Simulation summary

Compound & Space group & System & Method & Remark & Result & measured \\
\hline
SnGe5N8 & R-3m & (11-20) biaxial strain, ε∥ = -2.4%, ε⊥ = 0 & MACE-MPA-0 (machine-learned potential) & - & ΔE vs. the undeformed cell 19.30 meV atom⁻¹; average in-plane stress (tensile positive) -12.50 GPa & - \\
ZrTaCN & P4/mmm & - & DFT (PBEsol) & - & ΔHf -1.2 eV atom⁻¹ & - \\
tin tungsten oxide SnWO5 & Pm & under +4.5% shear between [001] and [010] & TPSS & doubtful: the cells may differ in a second way, such as a distortion that only some of them made, so their differences needn't come from the stated change & calculated Eg 0.7 eV & - \\
Co-Ag compound CoAg & P3m1 & - & DFT (PBEsol) & - & volume per atom 14 Å3/atom & - \\
barium tin lead oxide Ba2SnPbO6 & Fm-3m & +0.8% (110) biaxial strain & CHGNet 0.3.0 (machine-learned potential) & - & volume per atom 16 Å3/atom & - \\
C40 vanadium disilicide & P6422 & - & PET-OMat-S (machine-learned potential) & - & incompressibility 172 GPa & bulk modulus 167.2 GPa (single crystal, Hill average of measured single-crystal elastic constants) \\
LaVZn2 & P4/mmm & on the lattice of LaMnZn2 & DFT (PBEsol) & - & magnetization M 0.4 Bohr magnetons per atom & - \\
Ni-Pd compound Ni3Pd & Fm-3m & under 2.5 GPa pressure & DFT (r2SCAN) & - & volume per atom 12 Å3/atom & - \\
Li2CuTeS3I & Cm & +2% biaxial strain in the (010) plane, other dimensions held & GLLB-SC & - & electron effective mass m* 0.43 mₑ & - \\
HZO & P21/c & - & DFT (PBEsol) & - & calculated smallest direct gap 3.733 eV & - \\
titanium niobium chromium nitride TiNbCrN3 & P3m1 & - & SevenNet-0 (machine-learned potential) & - & Voigt–Reuss–Hill shear modulus 49.94 GPa; modulus of elasticity (Hill average) 136.1 GPa; single-crystal elastic constant C11 285.4 GPa; single-crystal elastic constant C12 212.2 GPa; single-crystal elastic constant C13 117.3 GPa; single-crystal elastic constant C33 158.9 GPa & - \\
rocksalt cesium chloride & Fm-3m & - & PBE+SOC & without LO-TO splitting & maximum zone-center phonon frequency (no LO-TO splitting) 92 cm^-1 & CsCl (Pm-3m): highest zone-centre phonon 101 cm⁻¹ (film, far-infrared transmission) \\
cubic barium zirconate & Pm-3m & +0.8% (110) biaxial strain & DFT (PBE) & doubtful & static k value 93 & unstrained BaZrO3 (perovskite, Pm-3m): static permittivity 40 (ceramic) \\
hexagonal-diamond germanium & P63/mmc & - & DFT (PBEsol) & - & incompressibility 68 GPa & Ge (diamond, Fd-3m): bulk modulus 75 GPa (single crystal, adiabatic) \\
HfTi2GeO8 & Imm2 & in the unit cell of HfSn2GeO8 & PBE+U & - & electron effective mass m* 0.72 mₑ & - \\
NaZnP & P4/nmm & -1.5% uniaxial strain along [001] & DFT (PBEsol) & doubtful & static k value 17 & - \\
copper indium gallium oxide Cu2InGaO4 & P2/m & uniaxial [100] strain of -2% & DFT (LDA) & - & minimum optical phonon frequency ω_min at the Γ point (imaginary modes negative) 44.32 cm^-1 & - \\
Ba2ZrTiO6 & Fm-3m & - & WC & - & volume per atom 14 Å3/atom & - \\
In5As2Sb3 & R3m & - & PET-OMat-S (machine-learned potential) & - & minimum optical phonon frequency ω_min at the Γ point (imaginary modes negative) 21.18 cm^-1 & - \\
Ti-Ta-Al compound TiTaAl2 & C2/m & uniaxial [010] strain of -0.75% & DFT (PBEsol) & - & density of electronic states g(E) within roughly 0.4 eV on either side of the Fermi level 0.633 states/eV per atom & - \\
Hg5Se4Te & I-4m2 & - & revPBE+D3(BJ) & - & ΔHf -0.1 eV atom⁻¹ & - \\
Li-Ag-Al compound LiAg2Al & P4/mmm & +1.5% (001) biaxial strain & DFT (r2SCAN) & - & minimum optical phonon frequency ω_min at the Γ point (imaginary modes negative) 86.96 cm^-1 & - \\
potassium scandium copper oxide KSc2CuO4 & C2/m & - & DFT (PBEsol) & - & lattice parameter a 13.19 angstrom; lattice parameter b 3.217 angstrom; c-axis lattice parameter 5.509 angstrom; ρ 3.993 g cm⁻³; average nearest-neighbor distance ⟨dNN⟩ 1.995 angstrom; cell angle beta (conventional cell) 114.1 degrees & - \\
indium gallium nitride InGaN2 & Cm & - & DFT (PBEsol) & - & directionally averaged hole effective mass (harmonic mean) 0.176 mₑ & - \\